monoclinic Na4B2O5 (C2/c); r2SCAN; net magnetic moment: 0.0 μB per atom
trigonal Na3ScBr6 (P-31c); r²SCAN+rVV10; formation energy: -1.8 eV per atom
tetragonal KCdP (P4/nmm); r2SCAN; volume: 26 Å³ per atom
orthorhombic BaTh3Ir2Pt2 (Pmmn), (001) facet; r²SCAN+rVV10; work function: 2.4 eV
orthorhombic Ca2InN (Cmcm), (001) facet; r²SCAN+rVV10; surface energy: 0.8 J/m²
Ca2PdTl (Fm-3m), (110) surface; r2SCAN; work function: 3.1 eV
orthorhombic SrIBr (Pnma); a calculation of Ce³⁺'s light (PBEsol ΔSCF and a learned potential's force constants); width of each of Ce³⁺'s two emission bands at 300 K: 275 meV
rhombohedral Sb2Se2S (R-3m); r²SCAN+rVV10; calculated excess of a free layer's least direct gap over its band gap: 0.20 eV; depth of a free layer's highest filled level below the vacuum's: 5.58 eV; step in the vacuum level across a free layer: 0.00 eV; calculated excess of a free layer's band gap over the crystal's: 0.67 eV; net moment of a free layer: 0 μB per nm²
monoclinic Ca2TiSnO6 (P21/c), V_O^{×} center, O-rich; r2SCAN; formation energy: 4.7 eV
tetragonal LiBeP (P4/nmm); r2SCAN; volume: 13 Å³ per atom [measured: volume 13.15 Å³/atom (diffraction)]
orthorhombic SiNI (Pca21), (010) facet; band alignment in G0W0 (on r²SCAN's bands); ionisation energy by G0W0 at the most stable face: 6.66 eV; electron affinity by G0W0: 1.97 eV
rhombohedral LiRuGe (R-3m); r2SCAN; calculated band gap: 0.0 eV
cubic Ca4SiN4 (P-43n), no spin; r2SCAN; calculated band gap: 3.0 eV
orthorhombic MgTeO4 (Pnc2); r²SCAN+rVV10; calculated band gap: 2.2 eV
CeRh2Si2 (I4/mmm), (112) surface; PBE; work function: 4.0 eV
CuAlO2:Li ([Li] = 10^16 cm⁻³, growth temperature 800 °C, anion share 1, Cu share 0); r²SCAN; log10 of the holes per cm³: 18.54; log10 of the solubility per cm³: 18.79; supersaturation: -0.595 eV
monoclinic CaSnI4 (C2/m); HSE06+D3; volume: 39 Å³ per atom
orthorhombic BaNiN (Pbcm); r2SCAN; density: 5.75 g/cm³; energy above competing phases: -48 meV/atom; cohesive energy: 4.42 eV/atom; states at Fermi level: 0.06 per eV per atom
Pb2CrO5 (C2/m); HSE06; calculated least direct gap: 2.86 eV
cubic PuAs (Fm-3m); r2SCAN; calculated band gap: 0.0 eV
hexagonal Sr3Sb2O3 (P63mc); r2SCAN; volume: 24 Å³ per atom
tetragonal Tl2AlF5 (P4/mmm), (100) facet; r²SCAN+rVV10; surface energy: 0.2 J/m²
Sc3Si5-contacted silicon with 3/3 Al occupancy of plane 1 at a doping level of 3×10²⁰/cm³; PBE; work of separation: 2.20 J/m²; Fermi level's depth in the slab's own bands: 0.00 eV; log10 of the n-type contact resistivity: -9.17 Ω cm²; log10 of the p-type contact resistivity: -8.83 Ω cm²
hexagonal CePdBi (P63/mmc); r²SCAN+rVV10; density: 9.89 g/cm³; energy above competing phases: 77 meV/atom; cohesive energy: 4.70 eV/atom; states at Fermi level: 0.14 per eV per atom